Computed values

DFT-PBEsol gives Ag₂Te₂O₇ [Imma] (under biaxial strain of +0.75% in the (001) plane) an average volume per atom of 12.9 Å³ per atom. MACE-MPA-0 (machine-learned potential) gives Sr₂LuBiO₆ [C2/m] an average volume per atom of 15.0 Å³ per atom. DFT (LDA) gives tin(II) sulfide [P6̄m2] an average volume per atom of 22.4 Å³ per atom. Experimentally, SnS (Pnma) has a volume of 24.54 Å³/atom (diffraction). DFT-PBEsol gives TaIrCo₆ [P4/mmm] an average volume per atom of 11.4 Å³ per atom.